crystal & space group & functional & result & experimental value \\
\hline
manganese iron silicide Mn3FeSi & P213, cubic & r2SCAN & mean atomic volume 12.9 Å^3/atom & - \\
tantalum molybdenum carbide TaMo2C2 & R-3m, rhombohedral & r2SCAN & mass density 11.03 g/cm3; energy above the convex hull of competing phases 64 meV/atom; cohesive energy per atom 7.18 eV/atom; electronic density of states at the Fermi level N(EF) 0.44 per eV per atom & - \\
NaCu3Te2 & R-3m & HSE06+D3 & mean atomic volume 19.2 Å^3/atom & - \\
LuYO2I2 & Pmma & r2SCAN+rVV10 & net spin moment 0.00 μ_B/atom & - \\
vanadium cobalt boride V3CoB2 & Amm2, orthorhombic & PBE & mean atomic volume 10.1 Å^3/atom & - \\
cubic strontium manganese trioxide & - & DFT (HSE06) & Eg (HSE06 starting point for G₀W₀) 1.86 eV & - \\
rubidium sodium thallium oxide Rb2Na3TlO4 & Ibam, orthorhombic & r2SCAN & net spin moment 0.00 μ_B/atom & - \\
GdNiSn & Pnma & PBE & highest magnetic moment on any atom 6.97 μ_B; magnetisation μ0M 0.00 T; absolute spin polarisation at the Fermi level 0.0 %; energetic preference for ferromagnetism over the lowest-lying alternative ordering -4 meV per magnetic atom & - \\
copper nickel chloride CuNiCl3 & R-3c, rhombohedral & r2SCAN & net spin moment 0.00 μ_B/atom & - \\
Rb3La2Ta3O12 & R-3m & HSE06 & calculated band-gap energy 4.22 eV & - \\
dialuminum tritelluride & Cc, monoclinic & r2SCAN+rVV10 & ΔEf -0.53 eV/atom & Al2Te3 (phase not stated): formation enthalpy = -0.676 eV/atom (298 K, combustion microbomb calorimetry) \\
Sr2BC2N2(CN) & Cm, monoclinic & r2SCAN, on the structure from r2SCAN & high-frequency dielectric constant calculated with r2SCAN 4.90 & - \\
lithium tantalum oxide LiTaO2 & P63/mmc, hexagonal & r2SCANh & net spin moment 0.00 μ_B/atom & - \\
P2O5 & P21 & r2SCAN+rVV10 & shear elastic modulus 18.2 GPa; Young modulus 45.7 GPa & P2O5 (amorphous): shear modulus = 12.1 GPa, Young's modulus = 31.3 GPa (293 K) \\
ytterbium cadmium germanide YbCdGe & P-62m, hexagonal & r2SCAN & ΔEf -0.60 eV/atom & - \\
CsMnTe2 & I-4m2 & r2SCAN & ΔEf -0.77 eV/atom & - \\
Tl2PdI4Cl2 & Pc, monoclinic & r2SCAN+rVV10 & mass density 6.22 g/cm3; cohesive energy per atom 2.56 eV/atom & - \\
Bi2ThO4F2 & C2/m, monoclinic & r2SCAN & calculated band-gap energy 3.26 eV & - \\
nickel(II) tellurite & Pnma, orthorhombic & r2SCAN+rVV10 & highest magnetic moment on any atom 1.62 μ_B; magnetisation μ0M 0.00 T; energetic preference for ferromagnetism over the lowest-lying alternative ordering -43 meV per magnetic atom & ordered moment = 1.88 μB (for Ni, along b, 2.5 K, neutron powder diffraction) \\
Mn2O2(SeO4) & C2, monoclinic & r2SCAN+U+rVV10 & calculated smallest direct band-gap energy Eg,dir 1.71 eV & - \\
cobalt technetium oxide CoTcO4 & C2/m, monoclinic & r2SCAN+U & mean atomic volume 10.4 Å^3/atom & - \\
Tl2TeO6 & P312, trigonal & r2SCAN & net spin moment 0.00 μ_B/atom & - \\
NaLi2Sb & Fm-3m & HSE06 & calculated smallest direct band-gap energy Eg,dir 2.45 eV; calculated band gap with SOC 1.01 eV; mass density 3.37 g/cm3; energy above the convex hull of competing phases -10 meV/atom & - \\
dichromium pentafluoride & Fmmm, orthorhombic & PBE & highest magnetic moment on any atom 2.60 μ_B; magnetisation μ0M 0.00 T; energetic preference for ferromagnetism over the lowest-lying alternative ordering -160 meV per magnetic atom & Cr2F5 (C2/c): ordered moment = 2.66 μB (for Cr, 2 K, neutron powder diffraction) \\